{"formula": "MoO3", "sg": "R3c", "xc": "r2SCAN", "ion-clamped dielectric constant": 5.23, "frequency of the lowest-lying optic mode at the zone centre [cm-1]": 72, "highest zone-centre phonon wavenumber with the longitudinal-optical (LO) correction [cm-1]": 1021, "mean infrared-active phonon frequency [cm-1]": 108, "measured": "MoO3 (Pnma): electronic permittivity = 5.31"}
{"formula": "Ti3Mg2B2O4", "sg": "P-6m2, #187", "xc": "HSE06", "mean atomic volume [A^3/atom]": 9.1}
{"formula": "Zn4HgTe5", "sg": "I-4, #82", "case": "temperature: 300, bands: hse06, carriers: electrons, doping: 19", "xc": "strained cells' levels (r2SCAN, without spin-orbit coupling)", "deformation potential constant E_1 for electrons [eV]": 6.9}
{"formula": "Li4Cd3ZnP4", "sg": "I-42m", "xc": "r2SCAN", "mass per unit volume [g cm⁻³]": 4.27, "E_hull (compound itself excluded from the hull) [meV atom⁻¹]": 5, "cohesive energy (E_coh) [eV/atom]": 2.63}
{"formula": "Cu2As3P", "sg": "P-1", "xc": "r2SCAN", "static dielectric constant κ": 18.3}
{"formula": "Nb2ScTbO8", "sg": "C2, #5", "xc": "PBEsol", "remark": "4f levels left out", "computed smallest direct gap [eV]": 3.52}
{"formula": "BiPO4", "sg": "P3_221, #154", "xc": "r2SCAN", "mean atomic volume [A^3/atom]": 15.3, "measured": "volume = 15.08 Å³/atom (diffraction)"}
{"formula": "ScSbO3", "sg": "Pnma, #62", "xc": "r2SCAN", "mean atomic volume [A^3/atom]": 12.8}
{"formula": "VTc4FeGe2", "sg": "P4/mmm", "xc": "PBE", "E_f [eV/atom]": -0.18}
{"formula": "RuB2", "sg": "R-3m", "xc": "r2SCAN", "mean atomic volume [A^3/atom]": 8.9, "measured": "RuB2 (Pmmn): volume = 8.97 Å³/atom (diffraction)"}
{"formula": "BeIn2F4", "sg": "Pnma", "xc": "HSE06", "computed E_gap [eV]": 3.07}
{"formula": "β-Li3PO4", "sg": "Pmn2_1, #31", "xc": "HSE06", "HSE06 bulk modulus [GPa]": 76, "shear modulus (HSE06) [GPa]": 47, "HSE06 Young's modulus [GPa]": 116}
{"formula": "ZrNi2Al5", "sg": "I4/mmm", "xc": "r2SCAN", "electron-phonon resistivity at 300 K [μΩ·cm]": 14.0}
{"formula": "SnCuLi", "sg": "P6_3/mmc, #194", "xc": "PBE", "E_f [eV/atom]": -0.22}
{"formula": "Ir2P", "sg": "Fm-3m, #225", "xc": "PBEsol", "square-wire resistivity ρ (w = 8 nm, T = 300 K, SOC included) [μΩ·cm]": 16.7}
{"formula": "SnHg2K2Sb", "sg": "P-6m2, #187", "xc": "r2SCAN", "E_f [eV/atom]": -0.33}
{"formula": "ZnAgPO4", "sg": "I-4, #82", "xc": "PBEsol", "computed E_gap [eV]": 1.53}
{"formula": "KBaVO4", "sg": "Pnma", "case": "temperature: 300", "xc": "self-consistent phonons (a learned potential corrected by r2SCAN, on DFT's structure as the potential relaxed it when warm)", "minimum static SCPH frequency in the supercell at 300 K with a machine-learned potential corrected to r2SCAN [cm-1]": 23, "static ω of the softest cell-doubling phonon (T = 300 K, SCPH, r²SCAN-corrected ML potential) [cm-1]": 23, "static frequency of the lowest-lying zone-centre optic mode at 300 K by SCPH with an interatomic potential corrected to the r2SCAN level [cm-1]": 35, "anharmonicity measure σ including zero-point motion at 300 K from SCPH with an r2SCAN-corrected potential": 0.23, "equilibrium volume at 300 K (SCPH, r2SCAN-corrected MLIP) [A^3/atom]": 17.28, "vibrational contribution to the free energy at 300 K by SCPH with an interatomic potential corrected to the r2SCAN level [meV atom⁻¹]": 16.3, "measured": "volume = 16.99 Å³/atom (diffraction)"}
{"formula": "RhCaRbH6", "sg": "R3m, #160", "xc": "r2SCAN", "mass per unit volume [g cm⁻³]": 2.93, "E_hull (compound itself excluded from the hull) [meV atom⁻¹]": 20, "cohesive energy (E_coh) [eV/atom]": 2.97}
{"formula": "SnCdSBr2", "sg": "Cmcm, #63", "xc": "r2SCAN+rVV10 with independent particles and HSE06's gap", "IPA optical dielectric constant": 5.72, "Abbe number (ν_d)": 12.3, "polarization-dependent absorption edge shift [eV]": 0.23, "photovoltaic efficiency limit for an absorber thickness of 500 nm [%]": 2.7, "α at λ = 589 nm [per μm]": 0.00}
{"formula": "Mo2ZrO8", "sg": "C2/m, #12", "xc": "r2SCAN+rVV10", "mean atomic volume [A^3/atom]": 14.3, "measured": "Mo2ZrO8 (C2/c): volume = 13.00 Å³/atom (diffraction)"}
{"formula": "CaLiN", "sg": "Pnma, #62", "xc": "HSE06+D3", "computed smallest direct gap [eV]": 2.65, "mass per unit volume [g cm⁻³]": 2.53}
{"formula": "SnGeS2", "sg": "Pmn2_1, #31", "xc": "r2SCAN+rVV10", "electron DOS mass [m_0]": 0.65, "electron effective mass in the lightest direction [m_0]": 0.30, "heaviest principal electron mass [m_0]": 0.56, "splitting between the lowest and next conduction bands at the conduction band minimum [eV]": 0.82, "density of states effective mass of holes m_dh [m_0]": 0.93, "effective hole mass m_h* along the direction of smallest mass [m_0]": 0.30}
{"formula": "xenotime-type LuAsO4", "xc": "r2SCAN+rVV10", "mean atomic volume [A^3/atom]": 12.5, "measured": "volume = 12.53 Å³/atom (diffraction)"}